Simulation summary

Crystal & Space group & System & Theory & Remark & Result & measured \\
\hline
tetragonal AGS & No. 140 & - & r2SCAN & doubtful & real refractive index (589 nm) 2.908; 589 nm extinction coefficient 0.048 & AgGaS2 (chalcopyrite, I-42d): refractive index = 2.32 \\
LiCl2 & P-1 & Na substituting for Li, 1 in 8 & PBEsol & - & unit cell dimension a 4.086 Å; unit-cell edge length b 4.047 Å; unit cell dimension c 9.992 Å; ⟨d⟩ from the doped site to its 5 NNs 2.794 Å; relative change in volume per atom 5.076 % & - \\
monoclinic AgZnInSe3 & No. 8 & lead-for-indium substitution (Pb(In)), 1 in every 6 substituted & r2SCAN & - & unit cell dimension a 13.98 Å; unit-cell edge length b 4.188 Å; unit cell dimension c 6.026 Å; ⟨d⟩ from the doped site to its 4 NNs 2.805 Å; relative change in volume per atom 1.312 % & - \\
TiTa2Ge6 & - & (001) film, about 14 Å thick ({0001} on the underlying hexagonal axes), with Nb for the outermost Ta & r2SCAN & - & density of states N(E) averaged over approximately EF ± 0.2 eV 0.647 states/eV per atom & - \\
triclinic Gd3CuO6 & No. 2 & - & SevenNet-0+D3(BJ) (machine-learned potential) & without LO-TO splitting & highest optical phonon frequency at Γ 595 1/cm & - \\
tetragonal HfRh2Al5(100) & No. 139 & 8.1 Å thick film & PBEsol & - & vacuum work function 4.58 eV & - \\
B1 cadmium(II) oxide & - & tellurium-for-cadmium substitution (Te(Cd)), 1 in every 16 substituted & r2SCAN & - & density of states N(E) averaged over approximately EF ± 0.4 eV 0.067 states/eV per atom & - \\
orthorhombic Sr2Pd2Al & No. 43 & - & PET-OMAD-S (machine-learned potential) & - & atomic volume 23.7 Å^3/atom & volume = 24.52 Å³/atom (293 K, diffraction) \\
Z-phase TaCrN(100) & No. 129 & 4.5 Å thick film & TM & doubtful & vacuum work function 4.22 eV & - \\
MnCu2Ga & Fm-3m & (110) surface, 8.3 Å film & PBEsol & - & density of states N(E) averaged over approximately EF ± 0.2 eV 0.456 states/eV per atom; maximum local spin moment 3.803 μB & - \\
tetragonal PtPd4Cu4 & No. 139 & neutral platinum-on-copper antisite (Pt(Cu)), 27-atom supercell, referenced to the pure elements & r2SCAN & - & formation energy 0.10 eV & - \\
monoclinic ZnIn6P5As2 & No. 5 & middle pair & HSE06 & doubtful: the run may have ended in a false, metastable or unconverged electronic or spin state & calculated largest Eg near the Fermi energy 0.972 eV; calculated E_LUMO − E_HOMO 0.000 eV & - \\
NiAuAgIn2 & P3m1 & - & HSE06 & - & calculated band gap 0.00 eV & - \\
monoclinic KLuW & No. 15 & neutral native lutetium interstitial (Lu(i)), 48-atom supercell, referenced to the pure elements & WC & doubtful: it includes the strain energy of another functional's geometry & formation energy 0.55 eV & - \\
tetragonal Rb2CaCl2I2 & No. 139 & - & HSEsol & - & effective mass of electrons 0.34 m₀ & - \\
rhombohedral NiAgCu5(11-20) & No. 160 & 6.5 Å thick film & PBEsol & - & magnetic moment 0.05 μB/atom & - \\